DFT results

formula & symmetry & case & theory & average volume per atom [Å³ per atom] & experiment \\
\hline
InAl4Sb4As & R3m & - & r2SCAN meta-GGA & 29.2 & - \\
Zn4SSe3 & Cm & -1% biaxial strain in the (001) plane & r2SCAN meta-GGA & 21.7 & - \\
BaCaMg & I4mm & +1% biaxial strain in the (110) plane & r²SCAN+D3(BJ)-ATM & 42.0 & - \\
AlB2N3 & P3m1 & at 2.5 GPa & PET-OMat-S (machine-learned potential) & 7.4 & - \\
GeS2 & Pna21 & - & PBEsol+D3(BJ) & 21.2 & GeS2 (I-42d): volume = 22.88 Å³/atom (diffraction) \\
PtCl3I & C2/m & -1.2% biaxial strain in the (001) plane & rVV10 & 25.3 & - \\
CaSnO3 & R-3 & +2% biaxial strain in the (0001) plane & PET-OMAD-S (machine-learned potential) & 13.6 & unstrained CaSnO3 (R-3): volume = 13.29 Å³/atom (diffraction) \\
CdPbS2 & P4/mmm & - & HSEsol & 22.7 & - \\